DFT results

## monoclinic U2N3I3 (space group #6)
rVV10 results
V/N: 24 Å³ per atom

## cubic iridium monosilicide (space group #221)
DFT (PBEsol) results
V/N: 13 Å³ per atom
experiment: IrSi (Pnma): volume 13.99 Å³/atom (diffraction)

## C32H34N2O2Se2 (space group P-1)
rVV10 results
V/N: 9 Å³ per atom

## Ru2CuAl6 (space group C2/m), at 2.5 GPa
PET-OMAD-S (machine-learned potential) results
V/N: 14 Å³ per atom

## rhombohedral CdInSbTe (space group #160)
SevenNet-0+D3(BJ) (machine-learned potential) results
V/N: 35 Å³ per atom

## tetragonal Zn2VSe4 (space group #82), (001)-plane biaxial strain: +1.2%
PET-OMat-S (machine-learned potential) results
V/N: 25 Å³ per atom

## tetragonal HfAgZn6 (space group #123)
DFT (PBEsol) results
V/N: 15 Å³ per atom

## cubic RuAu7 (space group #225)
PET-OMat-S (machine-learned potential) results
V/N: 17 Å³ per atom

## orthorhombic Sr2LiAuP2 (space group #25)
r2SCAN meta-GGA results
V/N: 23 Å³ per atom

## tetragonal WPd2Pt (space group #139)
MACE-MPA-0 (machine-learned potential) results
V/N: 15 Å³ per atom

## 1T-tin diselenide, (10-10)-plane biaxial strain: +1.5%
rev-vdW-DF2 results
V/N: 27 Å³ per atom
experiment: unstrained SnSe2 (P-3m1): volume 25.73 Å³/atom (diffraction)

## rhombohedral La2PbI2 (space group #166), (001)-plane biaxial strain: +0.5%
PET-OMat-S+D3(BJ) (machine-learned potential) results
V/N: 40 Å³ per atom

## rhombohedral Fe3CoSi4 (space group #146), (0001)-plane biaxial strain: +3.6%
MACE-MPA-0 (machine-learned potential) results
V/N: 11 Å³ per atom

## hexagonal WNb2S6 (space group #187), at p = 0.5 GPa
rev-vdW-DF2 results
V/N: 19 Å³ per atom

## tetragonal Fe5AlSi4 (space group #123)
DFT (PBEsol) results
V/N: 10 Å³ per atom

## tetragonal MgHfRh4Zn2 (space group #123), ordered, space group P4/mmm, 100% unlike pairs
MACE-MPA-0 (machine-learned potential) results
V/N: 15 Å³ per atom

## trigonal In3Al2BP6 (space group #156)
r2SCAN meta-GGA results
V/N: 22 Å³ per atom

## rock-salt cadmium sulfide (space group #225), at p = 2.5 GPa
r²SCAN+SOC results
V/N: 20 Å³ per atom
experiment: CdS (F-43m) at ambient pressure: volume 24.81 Å³/atom (diffraction)

## trigonal Ga6NP4As (space group #156), at p = 7.5 GPa
GFN1-xTB (tight binding) results
V/N: 19 Å³ per atom

## tetragonal UNiSn5 (space group #123)
DFT (PBEsol) results
V/N: 22 Å³ per atom

## monoclinic Cd2Sn2SiO8 (space group #12), at p = 5 GPa
r2SCAN meta-GGA results
V/N: 12 Å³ per atom

## orthorhombic As2S2Se (space group #58)
r2SCAN meta-GGA results
V/N: 23 Å³ per atom

## monoclinic K2LiYb3S6 (space group #12)
HSE12 results
V/N: 24 Å³ per atom

## monoclinic TaMn2S6 (space group #12), without spin polarization
rev-vdW-DF2 results
V/N: 17 Å³ per atom